DFT results

Within LAK, Ge substituting for In (site 2 of 2) in In2GaP3 [P3m1] (1 in 8) (remark: doubtful: it includes the strain energy of another functional's geometry) is found to have a substitution energy E_sub of 1.72 eV.
The (100) surface of MgZnO2 [Ama2] (4.9 Å film) was studied in MACE-MPA-0 (machine-learned potential), where its specific surface energy equals 1.32 J/m^2.
Within PBE, the (110) surface of NbP [I41md] (3.5 Å film) is found to have an E_vac − EF of 4.39 eV.
Within r2SCAN, Ti substituting for Al in ScAl2Ga3As6 [P31m] (1 in 6) is found to have a calculated largest Eg near the Fermi energy of 1.140 eV and a calculated occupied-unoccupied gap of 0.000 eV.
A (001)-oriented surface of orthorhombic MnNi₂Ge₂ [Cmcm, #63] (9.6-Å-thick slab) was studied in r2SCAN (remark: doubtful: it includes the strain energy of another functional's geometry), where its specific surface energy equals 0.63 J/m^2.
A sheet of Zr4SeS7 was studied in HSE06@PBE, where its calculated band gap Eg equals 2.05 eV.
trigonal YAl₃In₂N₆ [P3m1, #156] was studied in r2SCAN+D3(BJ)-ATM, where its calculated largest Eg near the Fermi energy equals 1.547 eV and its calculated occupied-unoccupied gap equals 1.547 eV.
Within PBEsol, Zn at the Pt position in orthorhombic Ru₃Pt [Pmm2, #25] (12.5% Zn-doped) is found to have a near-Fermi-level density of states (DOS, window half-width ≈ 0.4 eV) of 1.031 states/eV per atom.
Within PBE, a (110)-oriented surface of orthorhombic ScTaB₂ [Pmn2₁, #31] (8.4-Å-thick slab) is found to have an E_vac − EF of 3.75 eV.
monoclinic HfSiN₂O [Cm, #8] was studied in PBE, where its E_form equals -1.69 eV/atom.
SnGeO4 [P2/c] was studied in HSE06, where its calculated smallest direct gap equals 2.954 eV.
Within WC, a neutral O-site vacancy (site 3 of 3) in a sheet of HfZrO₃Te (supercell size: 24 atoms) (remark: doubtful) is found to have an EA of 4.16 eV.
Within PBE+D3(BJ), a (001)-oriented surface of cristobalite-type GeO₂ [P4₁2₁2, #92] (9.0-Å-thick slab) (remark: doubtful: it includes the strain energy of another functional's geometry) is found to have a specific surface energy of 1.51 J/m^2.
A 2D sheet of 3R-TaS₂ [R3m, #160] (5-layer slab) was studied in PBE, where its E_vac − EF equals 5.98 eV. Measurements on TaS2 (P63/mmc) find a work function of 5.6 eV.
A (11-20)-oriented surface of rhombohedral CoCu [R-3m, #166] (4.9-Å-thick slab) was studied in PBEsol, where its magnetic moment per atom equals 0.85 Bohr magnetons per atom.
Within PBEsol, a neutral Ge antisite on the Ti site (site 1 of 3) in orthorhombic ordered TiGe₀.₅Si₁.₅ [C222, #21] (supercell size: 24 atoms) is found to have a near-Fermi-level density of states (DOS, window half-width ≈ 0.4 eV) of 0.395 states/eV per atom.
rocksalt SiC was studied in r2SCAN+rVV10 (remark: doubtful), where its near-Fermi-level density of states (DOS, window half-width ≈ 0.4 eV) equals 0.085 states/eV per atom.
Within r2SCAN+rVV10, a sheet of SnGeS2Se2 [Pm] (3 layers) (remark: doubtful) is found to have an ionization energy of 5.79 eV.
A (100)-oriented surface of orthorhombic ordered ZnSe₀.₅S₀.₅ [Pmn2₁, #31] (7.8-Å-thick slab) was studied in PBE (remark: doubtful: it includes the strain energy of another functional's geometry), where its specific surface energy equals 0.34 J/m^2.
Within PBEsol, a (010)-oriented surface of orthorhombic PdNiSi₂ [Pmn2₁, #31] (5.4-Å-thick slab) is found to have a mean nearest-neighbour distance of 2.325 Å, a separation of the film's two opposite outermost atomic planes of 4.195 Å and a minimum nearest-neighbour distance of 2.258 Å.
trigonal TiW₃Al₂C₂ [P3m1, #156] was studied in PET-OMat-S (machine-learned potential), where its bulk modulus B equals 184 GPa.
Within PBE, monoclinic In₂GaAl₂P₅ [Cm, #8] is found to have an E_form of -0.41 eV/atom.
Within PBEsol, a (100)-oriented surface of orthorhombic InAl₂P₂As [Imm2, #44] (8.0-Å-thick slab) is found to have a mean nearest-neighbour distance of 2.389 Å, a separation of the film's two opposite outermost atomic planes of 6.727 Å and a minimum nearest-neighbour distance of 2.325 Å.
A (001)-oriented surface of orthorhombic CoB [Pnma, #62] (5.8-Å-thick slab) was studied in RPBE, where its E_vac − EF equals 4.68 eV.